First-principles data

tetragonal FeNi2Ge (P4/mmm), (001) biaxial strain, ε = +1% / LDA (remark: not the ground state) / magnetization M: 0.58 μB per atom
cubic TaCo2Ag (Fm-3m), lattice parameters set to TaRu2Ag values / SCAN / magnetization M: 0.85 μB per atom
MoVSSe3 (P3m1), +2% biaxial strain in the (0001) plane / GGA-PBEsol / magnetization M: 0.11 μB per atom
half-Heusler MnPtSn, (111) biaxial strain, ε = -2% / GGA-PBEsol / magnetization M: 1.15 μB per atom; vs measured: unstrained MnPtSn (F-43m): net moment 1.14 μB/atom
MnFe2Co (Cmmm), +3% biaxial strain in the (100) plane / rVV10 / magnetization M: 1.77 μB per atom
Co2FeAl (Fm-3m), +1.5% uniaxial strain along [001], other dimensions held / PBE+rVV10L / magnetization M: 1.25 μB per atom; vs measured: unstrained Co2FeAl (Fm-3m): saturation moment per atom 1.38 μB (at 4.2 or 5 K)
tetragonal CoIr (P4/nmm), P4/nmm ordering, 50% unlike pairs / PW91 / magnetization M: 0.69 μB per atom
tetragonal CrNbS2O10 (P4) / AM05 / magnetization M: 0.19 μB per atom
RbAgCoO2 (Cccm) / r²SCAN / magnetization M: 0.00 μB per atom
LaCrO3 (Pm-3m) / LAK (remark: not the ground state) / magnetization M: 0.60 μB per atom
cubic rubidium hexafluoromanganate(IV), (111) biaxial strain, ε = +1.6% / GGA-PBEsol / magnetization M: 0.33 μB per atom
monoclinic Li7Co3Mn2O12 (C2/m) / r²SCAN / magnetization M: 0.25 μB per atom
orthorhombic La3Ni8B4C2 (Fmmm) / GGA-PBE / magnetization M: 0.00 μB per atom
FeCo4 (I4/mmm), +1% uniaxial strain along [100] / LDA / magnetization M: 1.73 μB per atom; vs measured: unstrained Fe0.2Co0.8 (alloy): saturation moment per atom 1.95 μB
HfCrNO (R3m), on the lattice of HfTiNO / GGA-PBE / magnetization M: 0.46 μB per atom
LiSrTiH6 (F-43m), -1% uniaxial strain along [111] / GGA-PBEsol / magnetization M: 0.11 μB per atom
monoclinic Ca3Mn4BiO12 (Pm) / PBE+U / magnetization M: 0.65 μB per atom
MnP-type iron monophosphide, applied [100]–[001] shear of +4.5% / GGA-PBEsol / magnetization M: 0.00 μB per atom
cubic perovskite lanthanum ferrite, pressure: 7.5 GPa / PBEsol+U (remark: doubtful) / magnetization M: 0.99 μB per atom; vs measured: LaFeO3 (orthorhombic perovskite, Pnma) at ambient pressure: saturation moment per atom 0.0088 μB (single crystal, in a saturating field, weak ferromagnetic moment of canted antiferromagnet, bulk)
CrNbN2 (R-3m) / LAK / magnetization M: 0.45 μB per atom
tetragonal Bi2RuVO6 (P4/mmm), pressure: 12 GPa / PBEsol+U+D3(BJ) (remark: doubtful) / magnetization M: 0.07 μB per atom
hexagonal Mn6GaBi (P-6m2), uniaxial [0001] strain of -0.8% / GGA-PBE / magnetization M: 1.34 μB per atom
tetragonal Fe2Co3Pt3 (P4mm) / GGA-PBEsol / magnetization M: 1.45 μB per atom
tetragonal FeZnTe2 (P-4m2), ε = +3.6% along [110], all other strain components zero / rev-vdW-DF2 / magnetization M: 0.00 μB per atom
hexagonal Hf3Co3Ge2Si (P-6) / GGA-PBEsol (remark: doubtful) / magnetization M: 0.03 μB per atom
tetragonal Y2Ag2V3O10 (I4/mmm) / PBE+U / magnetization M: 0.15 μB per atom
cubic Fe13Sn3 (Pm-3m) / GGA-PBEsol / magnetization M: 1.78 μB per atom
monoclinic Sr2RuSnO6 (C2/m), (100) biaxial strain, ε = +2% / LDA / magnetization M: 0.20 μB per atom
orthorhombic BaNiBi (Pnma) / GGA-PBE / magnetization M: 0.00 μB per atom
CoNi2Al3 (P4/mmm), +2% biaxial strain in the (001) plane, other dimensions held / WC / magnetization M: 0.07 μB per atom
orthorhombic YMn6Ga6 (Immm) / GGA-PBE / magnetization M: 0.00 μB per atom
BiVTe4 (P2/m) / PBE+D3(BJ) / magnetization M: 0.15 μB per atom